Within r2SCAN, ZrGe2SiO8 (1 0 0) in Cmmm, #65 (9.3 Å film) is found to have an electron affinity of 5.68 eV.

fcc Rh (1 1 0) (8.0 Å film) was studied in PBEsol, where its work function equals 4.59 eV. Experimentally, it has a work function of 4.8 eV ((110) face).

PbBr2 in Cmce was studied in rev-vdW-DF2 (remark: doubtful: a label or description may not fit the structure that was computed), where its lattice constant a equals 4.468 Å, its lattice constant b equals 7.549 Å, its lattice constant c equals 12.98 Å, its density equals 5.566 g/cm³, its mean distance to the nearest neighbour equals 3.056 Å and its mean spacing of the layers equals 6.492 Å. In experiments on PbBr2 (Pnma), the density is 6.7 g/cm³.

Within PBE, the (100) surface of ZrTiO4 in I-4m2 (3.9 Å film) (remark: doubtful: it includes the strain energy of another functional's geometry) is found to have a surface energy of 0.55 J/m².

A neutral gallium-on-tellurium antisite defect (Ga_{Te}) in ordered In0.75Ga0.25Te0.25Se0.75 in P3m1, #156 (32-atom cell, from the pure elements) was studied in PET-OMat-S+D3(BJ) (machine-learned potential), where its formation energy equals 1.70 eV.

LaYGeO5 in Pc, #7 was studied in r2SCAN, where its lattice constant a equals 9.385 Å, its lattice constant b equals 7.227 Å and its lattice constant c equals 6.952 Å.

δ-GaSe was studied in HSE06@PBE, where its theoretical smallest direct gap equals 1.698 eV. Measurements on GaSe (P63mc) find a band gap of 3.5 eV (film, 1 layer, 77 K, scanning tunnelling spectroscopy).

A sheet of Ga3Se2S in Cm, #8 (1 layer) was studied in GLLB-SC, where its theoretical band gap equals 3.50 eV.

Within MEAM (force field), wurtzite AlN in P63mc, #186 is found to have a volume of 10.4 Å³ per atom. Measurements on it find a volume of 10.43 Å³/atom (diffraction).

Rb3Bi (0001) in P63/mmc, #194 (17.4 Å film) was studied in PBE, where its surface energy equals 0.15 J/m².

ordered Mg0.5Zn0.25Hg0.25S0.25Te0.75 in Pmm2, #25 was studied in PET-MAD-S 1.6 (machine-learned potential), where its volume equals 29.8 Å³ per atom.

CGeSi4 in Imm2 was studied in PET-OMat-S (machine-learned potential), where its formation energy equals 0.25 eV per atom.

A sheet of HfZrSe4 was studied in PBEsol, where its lattice constant a equals 3.726 Å, its lattice constant b equals 6.455 Å, its mean distance to the nearest neighbour equals 2.658 Å, its height between the outermost atoms equals 3.153 Å and its mean distance from Zr to its 6 nearest neighbours equals 2.676 Å.

MoGeSi (1 1 0) in I4mm, #107 (11.6 Å film) was studied in revPBE (remark: doubtful: it includes the strain energy of another functional's geometry), where its surface energy equals 1.82 J/m².

A neutral silicon-on-lithium antisite defect (Si_{Li}) (13-fold site) in Li2Si in R-3m, #166 (24-atom cell) was studied in revPBE, where its density of states within about 0.4 eV of the Fermi level equals 0.235 states/eV per atom.

Within MACE-MPA-0+D3(BJ) (machine-learned potential), Sb4S3Te3 in Cm is found to have a volume of 27.6 Å³ per atom.